Calculated properties

Calculations on Hf5ZrN6 (space group C2/m) with r2SCAN yield a unscreened plasma energy of free electrons of 7.80 eV, a least unscreened plasma energy over polarisations of 7.58 eV, a lowest plasmon of 3.51 eV, a width of clear window above plasmon of 0.05 eV, a plasmonic quality −ε1/ε2 at 633 nm of 9.4 and a sunlight absorbed by an opaque piece of 9 %.
With r2SCAN, we obtain for Ru3Pt2 (space group C2/m) a unscreened plasma energy of free electrons of 6.64 eV, a least unscreened plasma energy over polarisations of 6.30 eV, a plasmonic quality −ε1/ε2 at 633 nm of 0.70, a sunlight absorbed by an opaque piece of 21 %, a daylight through a 10 nm film of 8 % and a width of hyperbolic range of 0.00 eV.
With r2SCAN, we obtain for Ba2MgRh4Sb3 (space group P-4m2) a states at the Fermi level per eV per atom of its element (Ba 5d) of 0.62, a states at the Fermi level per eV per atom of its element (Rh 4d) of 0.79, a states at the Fermi level per eV per atom of its element (Sb 5s) of 0.040 and a states at the Fermi level per eV per atom of its element (Sb 5p) of 0.62.
With r²SCAN+rVV10, we obtain for SbS24I3 (space group R3m) a volume of 27.5 Å³ per atom. When it is measured, the volume is 28.12 Å³/atom (diffraction).
Calculations on ZrVPd6 (space group P4/mmm) with r2SCAN yield a states at the Fermi level of 0.28 per eV per atom.
Calculations on Pu2(CN2)3 (space group C2/m) with r2SCAN yield a hole mass (along c) of 1.1 m_e and a hole mass (along b) of 8.2 m_e.
With r²SCAN+U, we obtain for TlPbNpBr6 (space group P-31c) a magnetic moment of 0.44 μB per atom.
Calculations on Nd2WO6 (neodymium oxytungstate) (space group C2/c) with HSE06 (remark: 4f levels left out) yield a calculated band gap of 4.14 eV.
Calculations on CaPd9Sb2 (space group P4/mmm) with r2SCAN yield a colour CIELAB (L*) of 82, a colour CIELAB (a*) of -1, a colour CIELAB (b*) of 1 and a colour CIELAB (C*) of 1.
With r²SCAN+rVV10, we obtain for Cs(NH3)OH (space group C2/m) an electron effective mass of 0.45 electron masses.
Calculations on CsCrSnF6 (space group Cm) with r²SCAN+U yield an effective density of valence states at 300 K of 3.9e+20 per cm³, a distance to the next valence band of its spin of 0.28 eV and a distance to the valence top of the other spin of 0.50 eV.
Calculations on BaPt(AsO4)2 (space group C2/m) with r2SCAN yield a nearest neighbours (As–O) of 1.66 Å, a nearest neighbours (Pt–O) of 1.99 Å and a nearest neighbours (Ba–O) of 2.76 Å.
With r2SCAN, we obtain for Y6Ir5Pd (space group Immm) a colour CIELAB (L*) of 77, a colour CIELAB (a*) of 6, a colour CIELAB (b*) of 20 and a colour CIELAB (C*) of 21.
Calculations on NaSrBO3 (sodium strontium orthoborate) (space group P2_1/c) with r²SCAN shifted to the HSE06 gap yield a refractive index at long wavelengths of 1.66, an electronic permittivity of 2.75, a refractive index at 589 nm of 1.67, a birefringence at long wavelengths of 0.041, a birefringence at 589 nm of 0.043 and a Abbe number of 62.
With r2SCAN, we obtain for AgCuMgF6 (space group P-31c) a magnetic moment of 0.00 μB per atom.
With r2SCAN, we obtain for Cs3Te2OF10 (space group I4/mmm) an electron density of states mass of 6.2 m_e, an effective density of conduction states at 300 K of 3.9e+20 per cm³, a distance to the next conduction band of its spin of 3.48 eV, a hole mass of 7.7 m_e, a hole density of states mass of 7.0 m_e and an effective density of valence states at 300 K of 4.7e+20 per cm³.
Calculations on YSnOSe2 (space group P4/nmm) with r²SCAN+rVV10 yield a quadrupole coupling size (O) of 0.854 MHz and a highest NQR line (O) of 0.256 MHz.
With r2SCAN, we obtain for Ir4AlB3 (space group Pmmm) a states at Fermi level with spin-orbit coupling of 0.21 per eV per atom and a cohesive energy with spin-orbit coupling of 6.33 eV/atom.
With r2SCAN, we obtain for Ca6PtAu (space group Amm2) a reflectance (450 nm) of 56 %, a reflectance (550 nm) of 67 %, a reflectance (633 nm) of 68 % and a reflectance (650 nm) of 68 %.
With r²SCAN+rVV10, we obtain for La5PdSe8 (space group I-4) a band centre from the valence band top (filled shells, Se 4p) of -2.57 eV.
Calculations on CuSbS (space group Pmn2_1) with r2SCAN yield a states at the Fermi level of 0.35 per eV per atom.
With r²SCAN+U+rVV10, we obtain for Rb3CaMn2Br9 (space group P-3m1) a mean Bader charge (Rb) of 0.88 e, a mean Bader charge (Ca) of 1.54 e, a mean Bader charge (Mn) of 1.38 e and a mean Bader charge (Br) of -0.77 e.
Calculations on Pd6GaSn (space group P4/mmm) with r2SCAN yield a states at the Fermi level per eV per atom of its element (Pd 4d) of 0.72, a states at the Fermi level per eV per atom of its element (Ga 4s) of 0.19, a states at the Fermi level per eV per atom of its element (Ga 4p) of 0.19, a states at the Fermi level per eV per atom of its element (Sn 5s) of 0.18 and a states at the Fermi level per eV per atom of its element (Sn 5p) of 0.23.
Calculations on C12H30N2O7 (space group R3) with r²SCAN+rVV10 yield an electron mass (in the ab plane) of 5.8 m_e and an electron mass (along c) of 6.4 m_e.
With r2SCAN, we obtain for LaPtCuAl5 (space group Imm2) a plasma frequency of 4.43 eV, a rms Fermi velocity of 6.62 ×10⁵ m/s, a resistivity times mean free path of 17.4 ×10⁻¹⁶ Ω m², a lowest plasma frequency of 4.09 eV, a highest plasma frequency of 4.83 eV and a resistivity times mean free path along best axis of 14.8 ×10⁻¹⁶ Ω m².
With r2SCAN, we obtain for Y3Rh9In3Si2 (space group P-62m) a plasma frequency of 3.06 eV, a rms Fermi velocity of 3.61 ×10⁵ m/s, a resistivity times mean free path of 20.8 ×10⁻¹⁶ Ω m², a lowest plasma frequency of 2.36 eV, a highest plasma frequency of 4.12 eV and a resistivity times mean free path along best axis of 11.3 ×10⁻¹⁶ Ω m².
Calculations on La2Pd4GeSi3 (space group P-4m2) with r2SCAN yield a states at the Fermi level of 0.51 per eV per atom.
Calculations on La3RuAg2 (space group Immm) with r2SCAN yield a unscreened plasma energy of free electrons of 3.47 eV, a least unscreened plasma energy over polarisations of 3.31 eV, a lowest plasmon of 10.54 eV, a plasmonic quality −ε1/ε2 at 633 nm of 0.28, a sunlight absorbed by an opaque piece of 42 % and a daylight through a 10 nm film of 29 %.
Calculations on RbBeGaBr4 (space group P21/m) with r²SCAN+rVV10 yield an electron mass (along b) of 0.57 m_e, an electron mass (at 9° from a) of 0.58 m_e and an electron mass (at 9° from the normal to the ab plane) of 1.3 m_e.
With HSE06, we obtain for Cs3LiU2Se6 (space group C2/m) a calculated least direct gap of 2.13 eV.
With r2SCAN, we obtain for BaCu4Si2 (space group I4/mcm) an interband ε2 (3 eV) of 17 and an interband ε2 (5 eV) of 6.4.
With r2SCAN, we obtain for SrPd2As2 (space group I4/mmm) a resistivity times mean free path along worst axis of 17.5 ×10⁻¹⁶ Ω m².